Q: What does LDA give for trigonal In3Al2GaSb6 in P31m (biaxially strained by +1.5% in the (0001) plane)?
A: The volume per atom is 31.6 Å^3/atom.

Task: estimate the PBEsol result for orthorhombic KInSe in Cmcm.
Answer: bulk modulus K 29 GPa

Q: What does PBEsol give for monoclinic RbSbO2 in C2/c?
A: The modulus of rigidity (Hill average) is 14.23 GPa, the Young's modulus (Voigt–Reuss–Hill average) is 36.16 GPa, the Poisson's ratio (Hill) is 0.271, the polycrystalline P-wave velocity is 3.072 km/s and the transverse sound velocity vt of the polycrystalline aggregate is 1.723 km/s.

Q: What does PBEsol give for GaAl3P2Sb2 in P-4m2 (+1% uniaxial strain along [001]) (remark: without LO-TO splitting)?
A: The highest Γ-point phonon frequency is 398 cm-1.

Task: estimate the PET-OMAD-S (machine-learned potential) result for orthorhombic Mg5SSe4 in Immm.
Answer: volume per atom 19.6 Å^3/atom

Task: estimate the r2SCAN result for tetragonal Th2N2BrCl in P4mm.
Answer: one-third of the trace of the high-frequency dielectric tensor 5.543, directionally averaged long-wavelength refractive index 2.354 and birefringence Δn (ne − no) -0.190

Q: What does PBEsol give for Cu2GaPSe4 in I-42m (on the lattice of Cu2GaAsSe4) (remark: without LO-TO splitting)?
A: The highest Γ-point phonon frequency is 238 cm-1.

Task: estimate the HSE06+D3(BJ) result for AsSe5F in P1.
Answer: harmonic average of the effective mass of holes over crystal directions 0.598 m₀, modulus of rigidity (Hill average) 9.03 GPa, Young's modulus (Voigt–Reuss–Hill average) 22.76 GPa, highest zone-center phonon frequency of the computed cell 545.2 cm-1 and Poisson's ratio (Hill) 0.260

Task: estimate the PET-OMat-S (machine-learned potential) result for chalcopyrite CuGaSe2 in I-42d (+1% biaxial strain in the (100) plane, other dimensions held) (remark: without LO-TO splitting).
Answer: highest Γ-point phonon frequency 223 cm-1
Experimentally, unstrained CuGaSe2 (chalcopyrite, I-42d) has a highest zone-centre phonon of 273 cm⁻¹ (single crystal, E mode, Raman).

Q: What does r2SCAN give for hexagonal vanadium(II) oxide (VO) in P-62m?
A: The volume per atom is 9.7 Å^3/atom.
In the lab, VO (Fm-3m) shows a volume of 8.74 Å³/atom (diffraction).

Task: estimate the HISS result for tetragonal Sc4HfAg in P4/mmm.
Answer: density of states within about 0.2 eV of the Fermi energy 0.747 states/eV per atom

Q: What does PBEsol give for tetragonal SrCa2LiN in P4/mmm (remark: without LO-TO splitting)?
A: The highest Γ-point phonon frequency is 277 cm-1.

Task: estimate the MACE-MPA-0 (machine-learned potential) result for tetragonal Sc3Pd2Ni in P4/mmm.
Answer: modulus of rigidity (Hill average) 38.93 GPa, Young's modulus (Voigt–Reuss–Hill average) 103.9 GPa, elastic stiffness constant C11 150.5 GPa, elastic stiffness constant C12 78.00 GPa, elastic stiffness constant C13 82.35 GPa and elastic stiffness constant C33 153.2 GPa

Task: estimate the LDA result for trigonal MgCd3S3Se in P3m1 (at a pressure of 4 GPa) (remark: without LO-TO splitting).
Answer: highest Γ-point phonon frequency 365 cm-1

Task: estimate the PET-OMAD-S (machine-learned potential) result for CdZn3Se2STe in Cm.
Answer: modulus of rigidity (Hill average) 23.18 GPa, Young's modulus (Voigt–Reuss–Hill average) 61.33 GPa, Poisson's ratio (Hill) 0.323, polycrystalline P-wave velocity 4.068 km/s, transverse sound velocity vt of the polycrystalline aggregate 2.080 km/s and Debye temperature from elastic constants 239.6 K

Q: What does LAK give for rhombohedral Mg2SiGeSe6 in R3?
A: The harmonic average of the effective mass of holes over crystal directions is 0.548 m₀.

Q: What does BLYP give for tetragonal Re2Al in I4/mmm?
A: The volume per atom is 15.0 Å^3/atom.

Task: estimate the r²SCAN+D3(BJ)-ATM result for trigonal InAlWO6 in P-31c (under biaxial strain of +3% in the (0001) plane, other dimensions fixed).
Answer: minimum optical phonon frequency ω_min at the Γ point (imaginary modes negative) 92.52 cm-1, one-third of the trace of the high-frequency dielectric tensor 4.721, directionally averaged long-wavelength refractive index 2.173 and birefringence Δn (ne − no) -0.137

Q: What does PBEsol+DMFT give for orthorhombic LaCo in Cmcm?
A: The computed band-gap energy is 0.00 eV.

Q: What does r2SCAN give for trigonal MgHg2ZnTe4 in P3m1 (remark: without LO-TO splitting)?
A: The highest Γ-point phonon frequency is 262 cm-1.

Task: estimate the MACE-MPA-0 (machine-learned potential) result for karelianite (divanadium trioxide) (biaxially strained by -2% in the (10-10) plane) (remark: without LO-TO splitting).
Answer: highest Γ-point phonon frequency 665 cm-1

Q: What does AM05 give for rhombohedral niobium indium carbide (Nb2InC) in R3m?
A: The volume per atom is 15.4 Å^3/atom.

Q: What does HSE06 give for tetragonal CdBi2SiN4 in I-42m (at a pressure of 10 GPa)?
A: The volume per atom is 14.9 Å^3/atom.

Task: estimate the PBEsol result for tetragonal Ga4Al2N3As3 in P-4m2 (remark: without LO-TO splitting).
Answer: highest Γ-point phonon frequency 534 cm-1

Task: estimate the vdW-DF3-opt2 result for Au2Ag in I4/mmm (remark: doubtful: it includes the strain energy of another functional's geometry).
Answer: E_form -0.02 eV atom⁻¹

Task: estimate the PET-OMat-S (machine-learned potential) result for orthorhombic K3Na6As2P in Immm (biaxially strained by +3% in the (010) plane).
Answer: minimum optical phonon frequency ω_min at the Γ point (imaginary modes negative) 20.81 cm-1

Q: What does r2SCAN give for tetragonal In2GaPSb2 in P-4m2?
A: The crystallographic density Dx is 5.333 g/cm^3, the nearest-neighbor distance averaged over all atoms is 2.643 angstrom, the length of lattice vector a is 4.378 angstrom, the lattice constant c is 18.65 angstrom and the mean distance between the phosphorus site and the 4 closest atoms is 2.606 angstrom.

Task: estimate the HSE06 result for hexagonal TiCd2 in P6/mmm.
Answer: E_form 0.08 eV atom⁻¹

Q: What does PBEsol give for tetragonal Li2BaP2 in I4/mmm?
A: The bulk modulus K is 47 GPa.

Task: estimate the PET-OMat-S (machine-learned potential) result for orthorhombic NiMn in Pmmn.
Answer: volume per atom 10.7 Å^3/atom
Experimentally, NiMn (P4/mmm) has a volume of 11.89 Å³/atom (diffraction).

Task: estimate the PET-OMat-S (machine-learned potential) result for orthorhombic Ru2RhAl3 in Cmmm (remark: without LO-TO splitting).
Answer: highest Γ-point phonon frequency 334 cm-1

Task: estimate the AM05 result for wurtzite MgS in P63mc.
Answer: volume per atom 22.7 Å^3/atom
In the lab, MgS (Fm-3m) shows a volume of 17.61 Å³/atom (diffraction).